First-principles data

When CuPt-ordered Ga2PAs is calculated with HSE06, the calculated band gap is 1.6 eV. In the lab, GaP0.5As0.5 (alloy, F-43m) shows a band gap of 2.05 eV.

We ran rev-vdW-DF2 on WMoS4 (P-6m2) and found that its calculated band gap is 0.9 eV. Measurements on WMoS4 (alloy, P63/mmc) find a band gap of 1.4 eV (photoluminescence at ambient conditions).

When AuInO2 (P4/mmm) is calculated with r²SCAN+D3(BJ), the calculated band gap is 0.0 eV.

When Hf4CAs4 (I4/mmm) (on the lattice of Hf4CP4) is calculated with PBE+rVV10L, the calculated band gap is 0.0 eV.

When Cs2CdSe2O6 (R-3m) (biaxially strained by -0.75% in the (10-10) plane) is calculated with HSE06@PBE, the calculated band gap is 5.6 eV.

When SiGeP2O (P2_1) (biaxially strained by +0.5% in the (010) plane) is calculated with HSE06@PBE, the calculated band gap is 2.0 eV.

When magnesium silicon nitride (P3m1) is calculated with PBEsol, the calculated band gap is 1.5 eV. Experiment gives MgSiN2 (wurtzite-type superstructure, orthorhombic, Pna21) a band gap of 5.6 eV (powder, X-ray absorption and emission spectroscopy).

When ZrHfO4 (P-4m2) (biaxially strained by -2% in the (001) plane) is calculated with AM05, the calculated band gap is 4.4 eV.

We ran PBE on Hf2TiVO8 (C2/m) (biaxially strained by -2.4% in the (001) plane) and found that its calculated band gap is 0.0 eV.

When cubic BAs (F-43m) is calculated with HSE06@PBE, the calculated band gap is 1.9 eV. In experiments on it, the band gap is 1.8 eV (approximate value).

We ran PBE0@PBE on HfSi3O8 (P2/m) and found that its calculated band gap is 4.5 eV.

When BiTaO4 (I41/amd) is calculated with PBE0@PBE, the calculated band gap is 4.6 eV. In experiments on BiTaO4 (P-1), the band gap is 2.77 eV (powder, UV-visible diffuse reflectance).

We ran r2SCAN on ThZn2 (P6/mmm) and found that its calculated band gap is 0.0 eV.

We ran HSE06 on In2TeSe (R3m) and found that its calculated band gap is 0.7 eV.

We ran r2SCAN on W4Ag3 (Fmm2) (-4.5% uniaxial strain along [001], other dimensions held) and found that its calculated band gap is 0.0 eV.

We ran LDA on CdSiN2 (P-6m2) (in the unit cell of HgSiN2) and found that its calculated band gap is 0.0 eV.